Calculated properties

| compound | space group | case | theory | result | experimental value |
|---|---|---|---|---|---|
| GaScBaTe4 | P-42m | - | HSE | theoretical energy gap 2.54 eV | - |
| GaAuPt | P63/mmc | - | WC | near-Fermi-level density of states (DOS, window half-width ≈ 0.2 eV) 0.345 states/eV per atom | - |
| NaMnCl3 | R-3 | -3% biaxial strain in the (11-20) plane | r²SCAN | volume per atom 22.5 Å³ per atom | unstrained NaMnCl3 (R-3): volume = 23.36 Å³/atom (diffraction) |
| ordered Ba0.75Ca0.25 | Fm-3m | - | rMS-RPBEl | volume per atom 61.9 Å³ per atom | - |
| Mg7BeSe8 | P3m1 | - | r²SCAN | average κ_L at 300 K 13.89 W/m-K; in-plane (⊥ c) lattice thermal conductivity at 300 K 13.50 W/m-K; lattice thermal conductivity κ_L along c at 300 K 14.69 W/m-K; orientation-averaged phonon thermal conductivity at 300 K for isotopically pure material 14.90 W/m-K | - |
| La3Sb2Se | P-3m1 | - | HSE12s+SOC | theoretical energy gap 0.00 eV | - |
| HgSrO2 | P63/mmc | - | HSE | volume per atom 20.4 Å³ per atom | HgSrO2 (P3221): volume = 20.14 Å³/atom (diffraction) |
| PtTiSi | P-62m | - | GGA-PBEsol | Voigt–Reuss–Hill shear modulus 100.5 GPa; E_Hill 259.0 GPa; total energy with respect to the F-43m structure -46.75 meV atom⁻¹; Poisson's ratio (Voigt–Reuss–Hill average) 0.289; longitudinal sound velocity v_l (polycrystalline) 5.741 km s⁻¹; v_t (polycrystal) 3.127 km s⁻¹ | - |
| CdCa2Si | Fm-3m | - | r²SCAN | near-Fermi-level density of states (DOS, window half-width ≈ 0.2 eV) 0.275 states/eV per atom; average electron speed at the Fermi level 4.634 10⁵ m/s; isotropically averaged Drude plasma energy 2.624 eV; bulk resistivity × MFP, directional mean 36.75 10⁻¹⁶ Ω m² | - |
| PtLaGe3 | I4mm | +1.5% uniaxial strain parallel to [001] | GGA-PBEsol | lowest Γ-point phonon frequency excluding acoustic modes (imaginary reported as negative) 77.48 1/cm | - |
| IrNaSSe | R3m | - | vdW-DF2 | volume per atom 25.3 Å³ per atom | - |
| RbLiCl2 | P4/nmm | +0.8% uniaxial strain along [001] | r²SCAN | E(ε) − E(0) 0.207 meV atom⁻¹; uniaxial stress (tension positive) 0.314 GPa | - |